DFT results

* FeSbV in #194, +1.5% uniaxial strain along [1-100]: DFT (r2SCAN) (remark: doubtful: the cells may differ in a second way, such as a distortion that only some of them made, so their differences needn't come from the stated change) volume per atom 15.5 A^3/atom
* Al4CO2S2 in #36: DFT (PBEsol) average electronic part of the relative permittivity 4.472, zero-frequency electronic refractive index (directional average) 2.115
* AlAs4GaMgSn in #82, at 2 GPa: hybrid DFT (HSE06) (remark: without LO-TO splitting) highest optical phonon frequency at Γ 350 cm⁻¹
* BaAuZn2Si in I4mm: DFT (LDA) volume per atom 20.0 A^3/atom
* Al2C in #164: DFT (LDA) enthalpy of formation -0.04 eV atom⁻¹
* Ca3OSi in #74, -2.4% uniaxial strain along [010]: DFT (PBEsol) volume per atom 19.9 A^3/atom; vs experiment: unstrained Ca3OSi (Pnma): volume = 20.98 Å³/atom (diffraction)
* AsIn6N2P2Sb in #1: DFT (r2SCAN) enthalpy of formation -0.13 eV atom⁻¹
* CuNiRhZr in #47, +1.5% uniaxial strain along [001]: DFT (PBEsol) lowest zone-center optical phonon frequency (negative if imaginary) 153.4 cm⁻¹
* As2Ga2In5P5 in #160, +0.75% biaxial strain in the (0001) plane: DFT (LDA) calculated E_g 0.00 eV
* SeTe5Zn6 in #8: BLYP (remark: doubtful: it includes the strain energy of another functional's geometry) enthalpy of formation -0.56 eV atom⁻¹
* BaO3Sb in #2: DFT (PBEsol) (remark: doubtful) hole conductivity effective mass (directional harmonic mean) 0.641 mₑ
* AsP7Ta4 in #1: MACE-MPA-0 (machine-learned potential) transverse sound velocity v_t of the polycrystalline aggregate 2.949 km s⁻¹, θ_D from elastic constants 386.7 K
* Au2AgZn in P4/mmm: DFT (r2SCAN) volume per atom 16.5 A^3/atom
* matlockite-type BaClF, +1.2% shear strain between [001] and [110]: vdW-DF-cx calculated minimum direct band gap 5.835 eV
* C2CdN4Zn in #166, 1 + 1 superlattice: PET-OMat-S (machine-learned potential) volume per atom 12.4 A^3/atom
* VW in #227: DFT (LDA) mean density of states in a window of roughly ±0.2 eV centred on E_F 0.824 states/eV per atom, mean Fermi speed 5.552 10⁵ m/s